HSE03 predicts that O2Ti (P6_222) has a computed band-gap energy of 4.81 eV. As measured, O2Ti (anatase, I41/amd) has a band gap of 3.2 eV (bulk).

HSE06@PBE gives IInKP (R3m) a computed band-gap energy of 1.82 eV.

PBE predicts that La2MnO6V (P4/mmm) has a computed band-gap energy of 0.00 eV.

PBE predicts that InAl3N4 (P3m1) (on the lattice of InGa3N4) has a computed band-gap energy of 1.24 eV.

PBEsol gives Sr2TiNbO6 (I4/m) (+3% biaxial strain in the (001) plane) a computed band-gap energy of 0.00 eV.

PBE predicts that HfTaSi2 (R-3m) (-1% uniaxial strain along [11-20]) has a computed band-gap energy of 0.00 eV.

HSE06 gives LaO7ScSi2 (C2) a computed band-gap energy of 6.51 eV.

HSE06@PBE gives ε-GaTe a computed band-gap energy of 0.69 eV. Experimentally, GaTe (layered, C2/m) has a band gap of 1.8 eV (0 K).

HSE03 predicts that Co2GeSi (P2_1) has a computed band-gap energy of 0.00 eV.

PBEsol predicts that W2MoO9 (Cmmm) (-1.5% biaxial strain in the (100) plane) has a computed band-gap energy of 0.31 eV.

HSE06@PBE gives Cd2F6Hg (P-3m1) ((0001) biaxial strain, ε = -1.5%) a computed band-gap energy of 3.86 eV.

HSE06@PBE gives AsCCsY2 (P4mm) ((001)-plane biaxial strain: +1%, cell clamped out of plane) a computed band-gap energy of 1.15 eV.

r²SCAN+rVV10 gives AuInPdSn (F-43m) a computed band-gap energy of 0.00 eV.

B3LYP gives MgO8W2Zn (P2) (at p = 4 GPa) a computed band-gap energy of 4.71 eV.

HSE06 predicts that a sheet of BN (in-plane strain: +1%, biaxial) has a computed band-gap energy of 5.66 eV.

PBE+D3(BJ) gives 8H-SZn (P6_3mc) (+4.5% strain applied along the [0001] axis) a computed band-gap energy of 1.77 eV. In experiments on unstrained SZn (8H, P63mc), the band gap is 3.83 eV.

PBEsol gives ScGa2AlO6 (R3) a computed band-gap energy of 4.09 eV.

PBE+D3 predicts that α-AgAlO2 has a computed band-gap energy of 1.58 eV. Experiment gives it a band gap of 3.2 eV (3-layer polytype, powder, diffuse reflectance).

HSE06 gives a sheet of NiBrI a computed band-gap energy of 2.33 eV.

PBEsol predicts that AgAu2Sb (R-3m) (at p = 4.5 GPa) has a computed band-gap energy of 0.00 eV.

HSE06@PBE predicts that wurtzite CdTe (P63mc) (at 0.5 GPa) has a computed band-gap energy of 1.34 eV. Measurements on CdTe (P63mc) find a band gap of 1.47 eV (film, UV-Vis absorption).

PW91 predicts that Mg3SSe2 (I-4m2) has a computed band-gap energy of 2.68 eV.

PBE0 predicts that Sn2SiGeO8 (P1) (-0.8% biaxial strain in the (010) plane) has a computed band-gap energy of 5.04 eV.

HSE06@PBE predicts that Sn2Ge2SSe3 (Pm) (+3.6% shear strain between [010] and [001]) has a computed band-gap energy of 1.07 eV.

PBE predicts that Al2PSb (R3m) (+3.6% shear strain between [1-100] and [11-20]) has a computed band-gap energy of 0.16 eV.

r2SCAN predicts that a sheet of CaCl2 (in-plane strain: +1.2%, biaxial) has a computed band-gap energy of 6.44 eV.

HSE06@PBE predicts that AgBrIK (R3m) has a computed band-gap energy of 3.24 eV.

HSE06@PBE predicts that alpha-O2Te (P4_12_12) has a computed band-gap energy of 3.88 eV. Experimentally, it has an optical gap of 3.75 eV (α).

PBEsol gives HfN3NbV (Imm2) a computed band-gap energy of 0.00 eV.

r²SCAN+rVV10 predicts that FePS3 (C2/m) (remark: not the ground state) has a computed band-gap energy of 0.95 eV.

WC gives GeMoSi3Ti3 (Pmm2) ((100) biaxial strain, ε = +2.4%) a computed band-gap energy of 0.00 eV.

r²SCAN+D3(BJ) predicts that CdO (Fm-3m) (remark: doubtful: the gap is so narrow that the bands may be crossed or inverted) has a computed band-gap energy of 0.09 eV. Experiment gives CdO (Fm-3m) an optical gap of 2.1 eV (mostly optical data, may exceed electronic gap).